DFT results

formula & space group & case & method & remark & volume [Å³ per atom] & observed \\
\hline
Mo$_{8}$Pd & I4/mmm, #139 & - & DFT-PBEsol & - & 15.3 & - \\
Ru$_{5}$Ni & P$\bar{6}$m2, #187 & +3.6% [1$\bar{1}$00] uniaxial strain & PET-OMat-S (machine-learned potential) & - & 13.6 & - \\
Li$_{2}$ScO$_{6}$I & R$\bar{3}$, #148 & at 8 GPa & DFT-r2SCAN & - & 10.0 & - \\
ThSe$_{2}$Cl$_{2}$ & C2/m, #12 & (001) biaxial strain, ε = +1.5% & r2SCAN+D3(BJ) & - & 30.2 & - \\
CsAuF$_{4}$ & Immm, #71 & - & BEEF-vdW & - & 21.7 & - \\
Nb3VO10 & Pm & - & r2SCAN+D3(BJ) & - & 13.5 & - \\
Na$_{2}$YbCl$_{4}$ & I4/mmm, #139 & - & PET-OMat-S (machine-learned potential) & - & 28.8 & - \\
antiperovskite Cr$_{3}$PtN & - & - & revTPSS & not the ground state; doubtful & 11.0 & - \\
Ba$_{2}$ScO$_{3}$F & P4/nmm, #129 & -0.8% [001] uniaxial strain & DFT-HSE06 & - & 16.7 & - \\
HfTh$_{2}$O$_{3}$I$_{6}$ & Cm, #8 & - & r2SCAN+D3(BJ) & - & 27.3 & - \\
tetragonal Fe2B & I4/mcm & at 4 GPa & MACE-MPA-0 (machine-learned potential) & - & 8.9 & Fe2B (I4/mcm) at ambient pressure: volume = 9.24 Å³/atom (diffraction) \\
LiSnAs & P6$_{3}$mc, #186 & - & DFT-PBEsol & - & 21.6 & - \\
Nb$_{2}$BC & Amm2, #38 & - & r2SCAN+rVV10 & - & 10.9 & - \\
CdBe$_{3}$S$_{3}$Se & Pmm2, #25 & +1.5% [100] uniaxial strain & DFT (LDA) & - & 16.8 & - \\
Pd2CuAl & Fmmm & - & DFT-r2SCAN & - & 13.6 & - \\
Y$_{3}$SbBi$_{2}$ & P$\bar{3}$m1, #164 & - & DFT-HSE06 & - & 30.8 & - \\